According to GGA-PBEsol, KLaNbRuO6 (F-43m) (+1.5% uniaxial deformation along [111]) has an energy relative to the unstrained structure of 0.538 meV atom⁻¹ and a stress along the uniaxial loading direction (positive for tension) of 1.345 GPa.

At the GGA-PBE level, Ba2ZrTiO6 (P4/mmm) (-1.2% uniaxial deformation along [110]) (remark: doubtful) shows an electron effective mass m* of 0.71 m_0.

According to PW91, Sr2CuO3 (distrontium cuprate) (Immm) has a D(E) averaged from about 0.2 eV below to about 0.2 eV above E_F of 0.117 states/eV per atom.

According to GGA-PBEsol, Pt2CoNi2Al5 (C2/m) (+1.6% uniaxial deformation along [010]) has a V/N of 12.8 A^3/atom.

At the GGA-PBEsol level, RhCo (R-3m) (+2% uniaxial deformation along [1-100]) shows an average Poisson strain of -0.500 %.

According to GFN1-xTB (tight binding), CaF2-type cobalt disilicide (-0.5% equibiaxial strain in (001)) has a V/N of 13.6 A^3/atom. Experiment gives unstrained CoSi2 (Fm-3m) a volume of 12.87 Å³/atom (diffraction).

At the PET-MAD-S 1.6 (machine-learned potential) level, KSn2AsBr2 (P-6m2) (remark: without LO-TO splitting) shows a highest Γ-point phonon frequency of 189 cm^-1.

According to GGA-PBEsol, CdMgSSe (R3m) has a formation energy from the elements of -0.96 eV per atom.

At the MACE-MPA-0 (machine-learned potential) level, HfZr2CN2 (P3m1) (at 6 GPa) shows a V/N of 12.0 A^3/atom.

According to PBE+D2, a two-dimensional structure of GeSb2S4 (with the lattice vectors of GeSb2Se4) (remark: doubtful) has a work function φ of 6.20 eV.

According to optB88-vdW, NbWMo2S8 (P3m1) (remark: doubtful) has a D(E) averaged from about 0.4 eV below to about 0.4 eV above E_F of 0.189 states/eV per atom.

According to GGA-PBEsol, δ′-dititanium nitride has a D(E) averaged from about 0.2 eV below to about 0.2 eV above E_F of 0.421 states/eV per atom.

According to GGA-PBE, ordered CsBa1.5Sr1.5 (R3m) (under uniaxial strain of +2% in the [0001] direction, other dimensions fixed) has a D(E) averaged from about 0.2 eV below to about 0.2 eV above E_F of 1.659 states/eV per atom, an energy relative to the unstrained structure of 1.096 meV atom⁻¹ and a stress along the uniaxial loading direction (positive for tension) of 0.315 GPa.

According to GGA-PBE, Fe3Co2Al8 (I-43m) has a formation energy from the elements of -0.29 eV per atom.

According to GGA-PBE, Heusler MnRu2Si (remark: not the ground state) has a D(E) averaged from about 0.2 eV below to about 0.2 eV above E_F of 0.580 states/eV per atom, a mean Fermi velocity ⟨v_F⟩ of 2.968 10⁵ m/s, a spin polarisation in the vicinity of the Fermi level of 95.60 % and a maximum atom-resolved spin moment of 2.788 μB.

According to HSE06, a two-dimensional structure of In2Te3 (indium(III) telluride) (with the lattice vectors of Sb2Te3) has an IP of 5.15 eV.

At the rigid-ion Morse (force field) level, Sc2CaZrO6 (R3) shows a Voigt–Reuss–Hill shear modulus of 79.98 GPa, a Hill Young's modulus E_H of 208.4 GPa, a C11 of 295.8 GPa, a C12 of 141.0 GPa, a C13 of 122.1 GPa and a C33 of 238.0 GPa.

According to rev-vdW-DF2, WMoP2I2 (Pmc21) has a V/N of 22.1 A^3/atom.

According to GGA-PBEsol, MgSiSb2 (Pna21) has a V/N of 30.1 A^3/atom.

At the GGA-PBE level, Mo2Ni (Fm-3m) (remark: doubtful) shows a mean Fermi velocity ⟨v_F⟩ of 3.585 10⁵ m/s.

According to MACE-MPA-0 (machine-learned potential), MgZnZr2O6 (R3) has a lowest zone-center optical phonon frequency (negative if imaginary) of 75.57 cm^-1.

At the LDA level, InAlN2 (P3m1) (remark: without LO-TO splitting) shows a highest Γ-point phonon frequency of 727 cm^-1.

At the GGA-PBE level, Hf2CN (C2) (+2.25% equibiaxial strain in (001)) shows a computed E_gap of 0.00 eV.

At the GGA-PBE level, Sn3C2Ge (P3m1) (-2.4% biaxial strain in the (0001) plane) (remark: doubtful) shows a D(E) averaged from about 0.4 eV below to about 0.4 eV above E_F of 0.279 states/eV per atom.

According to PBE+D3(BJ), WMo3S6Se2 (P3m1) has a V/N of 17.9 A^3/atom.

At the GGA-PBE level, MgMnO2 (Cm) (remark: not the ground state) shows a density of 4.136 g/cm^3, an average nearest-neighbour interatomic distance of 2.053 Å, a lattice parameter along the a axis of 5.778 Å, a b-axis length of 2.941 Å, a c of 5.261 Å and a β (conventional cell) of 92.73 degrees.

At the GGA-PBEsol level, SiRu (R-3m) shows a D(E) averaged from about 0.2 eV below to about 0.2 eV above E_F of 0.527 states/eV per atom and a mean Fermi velocity ⟨v_F⟩ of 6.306 10⁵ m/s.

At the GGA-PBEsol level, SnGeSi2O8 (P1) (+2.4% equibiaxial strain in (001)) (remark: doubtful) shows a reciprocal of the direction-averaged inverse hole effective mass of 3.073 m_0.

At the PBE+D3(BJ) level, ordered Hf0.75Zr0.25S2 (C2/m) (+1.6% uniaxial deformation along [001]) shows an energy relative to the unstrained structure of 2.174 meV atom⁻¹ and a stress along the uniaxial loading direction (positive for tension) of 2.119 GPa.

At the GGA-PBEsol level, HfTi2Nb3C5N (Cm) (applied [001]–[010] shear of +6.75%) shows a D(E) averaged from about 0.4 eV below to about 0.4 eV above E_F of 0.300 states/eV per atom, an energy relative to the unstrained structure of 37.32 meV atom⁻¹ and a τ_shear of 16.60 GPa.

At the GGA-PBE level, Ta4GaTe4Se4 (F-43m) shows a V/N of 25.7 A^3/atom. When it is measured, the volume is 24.51 Å³/atom (295 K, diffraction).

According to GGA-PBEsol, NbAl (Cmmm) has a V/N of 16.4 A^3/atom.